DFT results

HSE06+D3(BJ) run on Cu2TeBr6 (R-3, No. 148), Te_Cu^×, supercell of 36 atoms finished: calculated largest gap near EF = 1.413 eV, calculated highest occupied to lowest unoccupied eigenvalue gap = 0.000 eV
hybrid DFT (HSE06) run on TiSn4S5Se5, sheet finished: calculated largest gap near EF = 1.018 eV, calculated highest occupied to lowest unoccupied eigenvalue gap = 1.018 eV
N12 run on Zr2Br3Cl3 (P-62m, No. 189) finished: calculated largest gap near EF = 1.401 eV, calculated highest occupied to lowest unoccupied eigenvalue gap = 0.154 eV
mTASK run on Ba2AuO2Br (R-3m), neutral Au-on-Br antisite, 24-atom cell finished: calculated largest gap near EF = 3.949 eV, calculated highest occupied to lowest unoccupied eigenvalue gap = 3.949 eV
GW (G0W0@r²SCAN) run on WMo3Se7Te (Pm, No. 6), Vac_Se^× (site 7 of 7), supercell of 24 atoms finished: calculated largest gap near EF = 0.776 eV, calculated highest occupied to lowest unoccupied eigenvalue gap = 0.776 eV
hybrid DFT (HSE06) run on BeZn3Se4 (P-43m, No. 215), As_Se, 1 out of 16 finished: calculated largest gap near EF = 2.666 eV, calculated highest occupied to lowest unoccupied eigenvalue gap = 0.000 eV
HISS run on PdSnSe4, Cu substituting for Pd in a sheet, 1 in 6 finished: calculated largest gap near EF = 0.682 eV, calculated highest occupied to lowest unoccupied eigenvalue gap = 0.682 eV, total spin moment per cell = 1 μB, maximum local spin moment = 0.179 μB
GW (G0W0@r²SCAN) run on Al4CO4 (Cmc2_1, No. 36), In_Al (site 2 of 3), 1 out of 24 finished: calculated largest gap near EF = 5.633 eV, calculated highest occupied to lowest unoccupied eigenvalue gap = 5.633 eV
TASK run on hexagonal YGaO3 (P63cm) finished: calculated largest gap near EF = 4.700 eV, calculated highest occupied to lowest unoccupied eigenvalue gap = 4.700 eV
hybrid DFT (HSE06) run on In3Ga2N5 (Imm2, No. 44), Vac_In^× (site 1 of 2), supercell of 30 atoms finished: calculated largest gap near EF = 1.253 eV, calculated highest occupied to lowest unoccupied eigenvalue gap = 1.253 eV, total spin moment per cell = 3 μB, maximum local spin moment = 0.734 μB
HSEsol+SOC run on Cs3K2AuAs2 (R-3m, No. 166) finished: calculated largest gap near EF = 1.409 eV, calculated highest occupied to lowest unoccupied eigenvalue gap = 1.409 eV
hybrid DFT (HSE06) run on LiHSe (Cc, No. 9), As_Se, 1 out of 24 finished: calculated largest gap near EF = 2.146 eV, calculated highest occupied to lowest unoccupied eigenvalue gap = 2.146 eV, total spin moment per cell = 1 μB
hybrid DFT (HSE06) run on ZnPo (F-43m, No. 216), Ag_Zn, 1 out of 16 finished: calculated largest gap near EF = 0.356 eV, calculated highest occupied to lowest unoccupied eigenvalue gap = 0.000 eV
hybrid DFT (HSE06) run on Mg2SiO4 (Fd-3m), Co substituting for Si, 1 in 8 finished: calculated largest gap near EF = 3.139 eV, calculated highest occupied to lowest unoccupied eigenvalue gap = 2.907 eV, total spin moment per cell = 5 μB, maximum local spin moment = 3.252 μB [experimental value: undoped Mg2SiO4 (forsterite, Pnma): band gap = 8.4 eV (single crystal)]
mBEEF run on wolframite-type GaTaO4 finished: calculated largest gap near EF = 3.977 eV, calculated highest occupied to lowest unoccupied eigenvalue gap = 3.977 eV [experimental value: band gap = 4.61 eV (powder, diffuse reflectance)]
hybrid DFT (HSE06) run on RhSbS (P2_13, No. 198), Cl_S, 25% Cl doping finished: calculated largest gap near EF = 0.907 eV, calculated highest occupied to lowest unoccupied eigenvalue gap = 0.000 eV
hybrid DFT (HSE06) run on Li2BiSbTe4 (P2/m), Si substituting for Sb, 1 in 4 finished: calculated largest gap near EF = 0.920 eV, calculated highest occupied to lowest unoccupied eigenvalue gap = 0.000 eV
MS-B86bl run on InGa5S6 (P3m1, No. 156), Sn_In, 1 out of 4 (remark: doubtful) finished: calculated largest gap near EF = 1.078 eV
GW (G0W0@PBEsol) run on CdS (P6_3mc, No. 186) finished: calculated largest gap near EF = 1.532 eV, calculated highest occupied to lowest unoccupied eigenvalue gap = 1.532 eV [experimental value: CdS (cubic, F-43m): band gap = 2.5 eV (298 K)]
DFT (r2SCAN) run on ScAg3As2O7N (Cm, No. 8), small pair separation (remark: doubtful) finished: calculated largest gap near EF = 0.535 eV
AM05 run on Ga4Al4As7Sb (Cm) finished: calculated largest gap near EF = 0.594 eV, calculated highest occupied to lowest unoccupied eigenvalue gap = 0.594 eV
SCAN0 run on InGa7AsP7 (Pm, No. 6), pair in the far arrangement finished: calculated largest gap near EF = 2.797 eV, calculated highest occupied to lowest unoccupied eigenvalue gap = 2.797 eV
hybrid DFT (HSE06) run on FrNa2Cu3P2 (R-3m) finished: calculated largest gap near EF = 1.196 eV, calculated highest occupied to lowest unoccupied eigenvalue gap = 1.196 eV
HSE12s run on Mg3Cd3Se4Te2 (P1, No. 1), Vac_Te^× (next to 2 Cd and 2 Mg), supercell of 24 atoms finished: calculated largest gap near EF = 1.616 eV, calculated highest occupied to lowest unoccupied eigenvalue gap = 1.616 eV